theta-tantalum nitride, (0001)-plane biaxial strain: -1.2% by PBEsol -> volume 10.4 Å³/atom [measured: unstrained TaN (P-6m2): volume = 10.78 Å³/atom (diffraction)]
W3MoSe5Te3 (Pm), +5.4% shear strain between [010] and [001] by B3LYP (remark: doubtful: the step to a band edge, which was taken from another method's bands, may not hold here) -> theoretical band gap 1.56 eV
rutile SnO2 (P42/mnm), +1.5% biaxial strain in the (001) plane by PW91 -> lowest optical-branch frequency at the BZ center (negative for an imaginary mode) 77.01 cm⁻¹
ordered Na0.5Li0.5S (P3m1, #156), (0001)-plane biaxial strain: +0.5% by PBEsol+D3 -> me* 0.54 m_0
ordered ZnIn0.5Al1.5O4 (R-3m, #166), +1.2% [1-100]/[0001] shear strain by PBE+D3(BJ) -> theoretical band gap 2.80 eV
niobium (Fm-3m, #225) by optB86b-vdW -> density of states within about 0.2 eV of the Fermi energy 1.547 states/eV per atom, average Fermi velocity 4.845 10⁵ m/s
PtAuIn2Ge2 (R-3m, #166), uniaxial [11-20] strain of -0.8% by PBE -> unit-cell edge length c 24.02 angstrom, ρ_calc 9.640 g/cm^3, mean NN distance 2.722 angstrom, shortest In nearest-neighbour distance 2.766 angstrom, distance from indium to the furthest atom in its first coordination sphere 3.560 angstrom, mean transverse strain ε_trans 0.383 %
NaW7 (P-4m2, #115), (110)-plane biaxial strain: +3%, cell clamped out of plane by PBE -> density of states within about 0.2 eV of the Fermi energy 0.677 states/eV per atom, half-trace of the in-plane stress tensor (compression negative) 12.53 GPa
PbSrZr2O6 (P4/mmm, #123), with the lattice vectors of BaSrZr2O6 by r2SCAN -> mean NN distance 2.256 angstrom, average Pb-site bond length (12 nearest neighbors) 2.975 angstrom
lead-tin yellow type I (P42/mbc, #135), external pressure of 4 GPa by PBE -> ΔV/V -6.844 %
bismuth ruthenate (Fd-3m, #227) by r2SCAN -> theoretical band gap 0.00 eV
SnWO5 (I4mm, #107) by PBEsol -> ΔHf -1.76 eV/atom